fergusonite YNbO4 (C2/c): theory against experiment

### Highest zone-center phonon (calculated without LO-TO splitting)
| source | value | notes |
|---|---|---|
| r²SCAN | 811 cm⁻¹ | calculated |
| HSE06 | 830 cm⁻¹ | calculated |
| HSEsol | 839 cm⁻¹ | calculated |
| GGA-PBEsol | 798.6 cm⁻¹ | calculated |
| experiment | 815 cm⁻¹ | M fergusonite (monoclinic), powder, Raman-active modes only, Raman spectroscopy |

### Band gap
| source | value | notes |
|---|---|---|
| revTPSS | 3.80 eV | calculated |
| GLLB-SC | 6.14 eV | calculated |
| GGA-PBEsol | 3.56 eV | calculated |
| TPSS | 3.76 eV | calculated |
| DD-r2SCANH with spin-orbit coupling | 6.11 eV | calculated |
| RS-DDH | 5.79 eV | calculated |
| r²SCAN | 4.14 eV | calculated |
| GGA-PBE | 3.60 eV | calculated |
| MS2 | 3.94 eV | calculated |
| HLE16 | 3.58 eV | calculated |
| GW (G0W0 from r2SCAN) | 5.45 eV | calculated |
| rev-vdW-DF2 | 3.60 eV | calculated |
| PBE0 | 5.98 eV | calculated |
| an optimally tuned hybrid with spin-orbit coupling | 5.83 eV | calculated |
| experiment | 4.4 eV | optical gap, at an unstated temperature, from Tauc plots of transmittance, on a single crystal |

### Density
| source | value | notes |
|---|---|---|
| r2SCAN+U | 5.53 g/cm³ | calculated |
| r2SCAN+rVV10 | 5.58 g/cm³ | calculated |
| GGA-PBEsol | 5.632 g/cm³ | calculated |
| HSEsol | 5.72 g/cm³ | calculated |
| r²SCAN | 5.53 g/cm³ | calculated |
| rev-vdW-DF2 | 5.52 g/cm³ | calculated |
| GGA-PBE | 5.41 g/cm³ | calculated |
| LDA | 5.8 g/cm³ | calculated |
| HSE06 | 5.56 g/cm³ | calculated |
| r2SCANh | 5.57 g/cm³ | calculated |
| experiment | 5.57 g/cm³ | β-fergusonite, calculated from cell |
| experiment | 5.52 g/cm³ | - |